Simulation summary

Formula & Space group & Method & Result & measured \\
\hline
marcasite-type OsAs$_2$ & - & B3LYP & cell length a 5.467 Å; b-axis length 6.281 Å; c-axis lattice parameter 3.087 Å & a = 5.412, b = 6.19, c = 3.013 Å (diffraction, on the paper's own axes) \\
α-bismuth niobate & - & r²SCAN0 & cell length a 5.660 Å; b-axis length 11.684 Å; c-axis lattice parameter 4.981 Å & a = 5.683, b = 11.717, c = 4.985 Å (diffraction, on the paper's own axes) \\
monoclinic Ba$_2$ZnSi$_2$O$_7$ & C2/c & GGA-PBEsol & cell length a 8.411 Å; b-axis length 10.668 Å; c-axis lattice parameter 8.423 Å; lattice angle β 111.26 deg & - \\
rock-salt silver(I) bromide & Fm-3m & B3LYP & cell length a 5.966 Å & a = 5.76 Å \\
chalcopyrite silver aluminium sulfide & - & vdW-DF-cx & cell length a 5.678 Å; c-axis lattice parameter 10.384 Å & a = 5.707, c = 10.28 Å (chalcopyrite, 298 K) \\
monoclinic Ba$_3$V$_4$O$_{13}$ & C2/c & r²SCAN+D4 & cell length a 15.947 Å; b-axis length 8.848 Å; c-axis lattice parameter 10.194 Å; lattice angle β 112.05 deg & a = 16.107, b = 8.949, c = 10.171 Å (powder XRD, on the paper's own axes) \\
beta-disodium disulfide & - & vdW-DF2 & cell length a 4.509 Å; c-axis lattice parameter 10.451 Å & a = 4.494, c = 10.228 Å (X-ray rotation and powder photographs) \\
bismuthinite (Bi2S3) & Pnma & LAK & cell length a 11.947 Å; b-axis length 4.075 Å; c-axis lattice parameter 11.522 Å & a = 11.322 Å (powder X-ray diffraction, on the paper's own axes) \\
A15 Mo$_3$Al & - & B3LYP & cell length a 4.969 Å & a = 4.95 Å (A15) \\
Cu3Au-type ScPt$_3$ & - & r²SCAN+D4 & cell length a 3.966 Å & a = 3.954 Å (Cu3Au type) \\
orthorhombic La$_3$LuSe$_6$ & Pnnm & vdW-DF2 & cell length a 15.183 Å; b-axis length 18.314 Å; c-axis lattice parameter 4.293 Å & a = 14.62, b = 17.574, c = 4.154 Å (single crystal, 193 K, single-crystal X-ray diffraction, on the paper's own axes) \\
orthorhombic calcium zirconium oxide & Pnma & GGA-PBEsol & cell length a 5.746 Å; b-axis length 7.973 Å; c-axis lattice parameter 5.551 Å & a = 4.02 Å (perovskite, pseudocubic cell, on the paper's own axes) \\
FeSi-type osmium monosilicide & P2$_1$3 & r²SCAN+D4 & cell length a 4.744 Å & a = 4.729 Å \\
rhombohedral RbClO$_3$ (rubidium chlorate) & R3m & PBE0 & cell length a 6.030 Å; c-axis lattice parameter 9.049 Å & a = 6.09, c = 8.13 Å (G0_7 type) \\
monoclinic GaBr$_3$ (gallium(III) bromide) & P2$_1$/c & OFR2 & cell length a 8.815 Å; b-axis length 5.583 Å; c-axis lattice parameter 10.921 Å; lattice angle β 107.76 deg & - \\
monoclinic CuNb$_3$O$_8$ & P2$_1$/c & r²SCAN+D4 & cell length a 7.500 Å; b-axis length 5.038 Å; c-axis lattice parameter 15.274 Å; lattice angle β 107.41 deg & a = 7.536 Å (powder X-ray diffraction, on the paper's own axes) \\
rock-salt yttrium mononitride & - & revPBE & cell length a 4.931 Å & a = 4.877 Å (NaCl type, 296 K) \\
B2 ErAu & - & LDA & cell length a 3.470 Å & a = 3.535 Å (CsCl type, 298 K) \\
cubic YbIn$_3$ & Pm-3m & optB86b-vdW & cell length a 4.601 Å & a = 4.611 Å (diffraction) \\
URu2Si2 & I4/mmm & revPBE & cell length a 4.169 Å; c-axis lattice parameter 9.610 Å & a = 4.128, c = 9.592 Å (ThCr2Si2 type, 294 K) \\
fcc calcium & - & PBE0 & cell length a 5.591 Å & a = 5.57 Å (α, fcc, electrolytic) \\
perovskite barium tin oxide & - & revPBE & cell length a 4.204 Å & a = 4.116 Å (cubic perovskite) \\
monoclinic InCl$_3$ (indium(III) chloride) & C2/m & MS2 & cell length a 6.482 Å; b-axis length 11.220 Å; c-axis lattice parameter 6.691 Å; lattice angle β 108.04 deg & a = 6.415, b = 11.09, c = 6.292 Å (229.99 K, X-ray diffraction, on the paper's own axes) \\
A15 Nb3Pb & Pm-3n & GGA-PBEsol & cell length a 5.306 Å & a = 5.333 Å (diffraction) \\